Calculated properties

DFT (PBE) run on CaMn2As2 (P-3m1, No. 164), +1% biaxial strain in the (0001) plane finished: net magnetic moment μ = 0.00 μ_B/atom
DFT (PBEsol) run on CdO (Fm-3m), -0.8% uniaxial strain along [110] finished: lowest optical-branch frequency at the BZ center (negative for an imaginary mode) = 242.9 cm-1
DFT (PBEsol) run on BaSi2 (P6/mmm, No. 191), at 0.5 GPa finished: change in cell volume = -0.828 %
DFT (PBEsol) run on InAl2Sb3 (P3m1) finished: G_VRH = 25.81 GPa, aggregate Young's modulus Y (VRH) = 66.03 GPa, C11 = 88.84 GPa, C12 = 32.68 GPa, C13 = 27.76 GPa
DFT-LDA run on PVSe4 (P-6m2, No. 187) (remark: doubtful) finished: volume per atom = 19.6 Å³ per atom
PET-OMat-S (machine-learned potential) run on hcp Y, -0.75% uniaxial strain along [11-20] finished: volume per atom = 32.8 Å³ per atom [experimental value: unstrained Y (P63/mmc): volume = 33.01 Å³/atom (diffraction)]
PBE+U run on LiSbCrO4 (P4_322, No. 95) finished: lattice parameter a = 6.493 angstrom, lattice constant c = 7.860 angstrom
RPBE run on CdZn3O4 (Cm), +2% uniaxial strain along [100], other dimensions held finished: electron effective mass = 0.09 m0
PBE+D3(BJ) run on Pb2CGe (P3m1, No. 156) finished: DOS near EF (about ±0.2 eV) = 0.307 states/eV per atom
MACE-MPA-0 (machine-learned potential) run on Na3AgO (Pm-3m, No. 221), -1.6% biaxial strain in the (001) plane finished: strain-induced change in total energy = 2.162 meV/atom, direction-averaged in-plane stress σip (positive for tension) = -1.051 GPa
DFT (PBEsol) run on ordered ScTa0.5Nb0.5O4 (P2, No. 3) finished: volume per atom = 11.6 Å³ per atom
DFT (PBE) run on Cu3Ge (P-6m2), -1.5% biaxial strain in the (0001) plane (remark: doubtful) finished: strain-induced change in total energy = 3.811 meV/atom
DFT (PBE) run on Fe2TlP (Pnma) finished: net magnetic moment μ = 1.01 μ_B/atom
DFT (PBEsol) run on double perovskite Ba2YNbO6, +1.5% biaxial strain in the (110) plane finished: strain-induced change in total energy = 5.719 meV/atom, direction-averaged in-plane stress σip (positive for tension) = 3.978 GPa
SevenNet-l3i5 (machine-learned potential) run on FeCoPd (Pmm2) (remark: doubtful: it relaxed to a cell whose proportions differ from the given one's by over 8%) finished: lowest optical-branch frequency at the BZ center (negative for an imaginary mode) = 31.62 cm-1
DFT (PBEsol) run on Sb2Te2Se, sheet, +4% biaxial strain in its plane finished: IP = 5.11 eV